Simulation summary

CdZnS2 (P-4m2) by rSCAN (remark: doubtful: it includes the strain energy of another functional's geometry) => energy relative to the R3m structure -14.61 meV/atom
fcc Co by PBEsol (remark: doubtful) => elastic constant C11 331.0 GPa [lab value: C11 = 225 GPa (298 K)]
Al₈P₃As₅ (Pm), [001] axis strained uniaxially by -3.6% by LDA => hole mass (harmonic mean over directions) 0.276 m_e, energy relative to the unstrained cell 12.07 meV/atom, uniaxial stress, positive in tension -4.984 GPa
Ag by WC => density of states within about 0.2 eV of the Fermi level 0.263 states/eV per atom, mean Fermi velocity 14.18 10⁵ m/s
CaCdZn₁₀ (P6/mmm), +3.6% strain along [112̄0], no Poisson relaxation by r²SCAN => calculated band gap 0.00 eV
ScIn₃O₆ (Cm) by mBJ => electron effective mass 0.36 m_e
TiWVC₂ (R3m), biaxially strained by +2.4% in the (0001) plane by r²SCAN => density of states within about 0.2 eV of the Fermi level 0.388 states/eV per atom, energy relative to the unstrained cell 18.76 meV/atom, mean in-plane stress, positive in tension 10.95 GPa
D019 Ti₃Sn, under an applied pressure of 3 GPa by PBEsol => lattice constant a 5.790 Å, lattice constant c 4.666 Å, density 6.432 g/cm³, mean distance to the nearest neighbour 2.859 Å, shortest distance from Sn to its first shell of neighbours 2.885 Å, longest distance from Sn to its first shell of neighbours 2.895 Å [lab value: Ti3Sn (DO19, P63/mmc) at ambient pressure: a = 5.93, c = 4.77 Å; Ti3Sn (P63/mmc) at ambient pressure: density = 6 g/cm³]
TiFe₂C (Fm3̄m) by MACE-MPA-0 (machine-learned potential) => longitudinal speed of sound in a polycrystal 8.121 km/s, transverse speed of sound in a polycrystal 2.625 km/s, elastic Debye temperature 421.1 K
WMo₇N₈ (Cm), biaxially strained by +1.5% in the (010) plane by SevenNet-0 (machine-learned potential) => volume 10.5 Å³/atom
EuO (Fm3̄m), [111] axis strained uniaxially by -1% by MACE-MPA-0 (machine-learned potential) => energy relative to the unstrained cell 0.765 meV/atom, uniaxial stress, positive in tension -1.490 GPa
Ag3Cu3Sn2 (Pmm2), -3% biaxial strain in the (001) plane by PET-OMat-S (machine-learned potential) => volume 16.9 Å³/atom
Magnéli phase V₅O₉ (P1̄) by PBEsol => density of states within about 0.4 eV of the Fermi level 0.559 states/eV per atom, spin polarisation near the Fermi level 78.99 %, largest spin moment on one atom 1.172 μB
Mo4AlS8 (F-43m) by rSCAN => density of states within about 0.4 eV of the Fermi level 0.453 states/eV per atom, spin polarisation near the Fermi level -25.83 %, largest spin moment on one atom 0.205 μB
Al₇P₃As₄ (C2), biaxially strained by +1% in the (001) plane by PBE => volume 22.6 Å³/atom
B1 ScN by revPBE => longitudinal speed of sound in a polycrystal 9.664 km/s, transverse speed of sound in a polycrystal 5.985 km/s, elastic Debye temperature 865.0 K [lab value: Debye temperature = 721 K]